Computed values

At the PBE level, the (001) surface of rock-salt GaN [Fm-3m] (8.4 Å film) shows an ionisation energy of 4.67 eV. Experiment gives GaN (P63mc) an ionisation energy of 7.5 eV (p-type; sum of electron affinity and band gap).
According to rVV10, Mn2FeGe [Ama2] has a total magnetic moment per atom of 1.18 μB/atom.
At the HSE03 level, the (11-20) surface of PbSnSe2 [R-3m] (8.7 Å film) shows a conduction band minimum below the vacuum level of 3.58 eV.
At the PBE level, TiTaCAl [R3m] shows a lattice parameter along the a axis of 3.065 Å, a lattice parameter c of 21.09 Å, a volumetric mass density of 7.775 g/cm³, a mean nearest-neighbour distance of 2.324 Å and a shortest nearest-neighbor distance of 2.107 Å.
According to r2SCAN+D4, the wurtzite AlN(11-20) surface [P63mc] (6.3-Å-thick slab) has a surface energy σ of 2.71 J m⁻².
At the PET-OMat-S (machine-learned potential) level, a neutral vacant tellurium site (Va_Te) (6-fold site) in GeSb4Te4 [P-3m1] (relative to the pure elements, supercell of 36 atoms) shows a formation energy E_f of 1.74 eV.
At the PBE level, the ordered Ta0.5Nb0.5(010) surface [Cmme] (9.4-Å-thick slab) shows a vacuum work function of 4.65 eV.
At the AM05 level, MgOsO3 [R-3c] shows a cell volume per atom of 10.3 Å^3/atom.
At the PET-OMat-S (machine-learned potential) level, neutral nickel on the lutetium site (Ni_Lu) in LuReNiAl [F-43m] (relative to the pure elements, supercell of 32 atoms) shows a formation energy E_f of -0.54 eV.
At the HSE06 level, the (11-20) surface of MgSnN2 [R3m] (3.4 Å film) shows a theoretical band gap E_g of 2.24 eV. When bulk MgSnN2 (alloy, Fm-3m) is measured, the band gap is 2.3 eV.
At the r2SCAN+rVV10 level, diamond cubic Si [Fd-3m] shows a theoretical band gap E_g of 0.76 eV. Measurements on Si (Fd-3m) find a band gap of 1.1 eV (bulk).
According to PBEsol, Nb2AlC MAX phase has an E_f of -0.60 eV per atom.
According to rev-vdW-DF2, a neutral vacant platinum site (Va_Pt) in PtNiTe2 [R3m] ((0001)-oriented, in-plane biaxial strain of +1.5%, supercell size 28 atoms) has an average DOS within approximately ±0.4 eV of the Fermi level of 0.545 states/eV per atom.
At the PBE0@PBE level, LiSbO3 [R-3] shows a theoretical band gap E_g of 5.62 eV.
At the vdW-DF level, the (001) surface of PdSi [Pmmn] (20.0 Å film) shows a theoretical band gap E_g of 0.00 eV. Measurements on bulk PdSi (B31, Pnma) find a band gap of 0 eV (a metal, no gap).
According to PBEsol, MgCdSn2O6 [R3] has a volumetric mass density of 6.480 g/cm³, a mean nearest-neighbour distance of 2.065 Å, a lattice parameter along the a axis of 5.399 Å, a lattice parameter c of 14.32 Å, a mean separation ⟨d⟩ between magnesium and its 6 closest neighbors of 2.115 Å and a mean separation ⟨d⟩ between cadmium and its 6 closest neighbors of 2.348 Å.
At the PBEsol level, the TiMo(010) surface [Cmmm] (13.8-Å-thick slab) shows a vacuum work function of 4.76 eV.
At the PBE level, the ZrTi2N3(010) surface [Immm] (6.6-Å-thick slab) shows a surface energy σ of 1.23 J m⁻².
According to r2SCAN, the CaNiZnP2(100) surface [I-4m2] (3.9-Å-thick slab) has an average DOS within approximately ±0.2 eV of the Fermi level of 0.645 states/eV per atom.
According to PBEsol, bromine incorporated on the chlorine sublattice (Br_Cl) (next to 2 Ti) in a sheet of ZnTiO2Cl2 (1 in every 8 substituted) (remark: doubtful: it includes the strain energy of another functional's geometry) has a ΔE_sub of 0.32 eV.
According to MACE-MPA-0 (machine-learned potential), the Sr3CrN3(0001) surface [P63/m] (5.2-Å-thick slab) has a surface energy σ of 0.47 J m⁻².
According to PBE, a neutral Al vacancy (site 6 of 6) in RuRhAl2 [Pm] (24-atom cell, from the pure elements) has a formation energy E_f of 4.24 eV.
According to GLLB-SC, Ge4S2TeSe [Pc] has a theoretical band gap E_g of 0.97 eV.
According to PBEsol, C substituting for B in V5B2Si [Fmmm] (1 in 8) has an average DOS within approximately ±0.4 eV of the Fermi level of 0.434 states/eV per atom.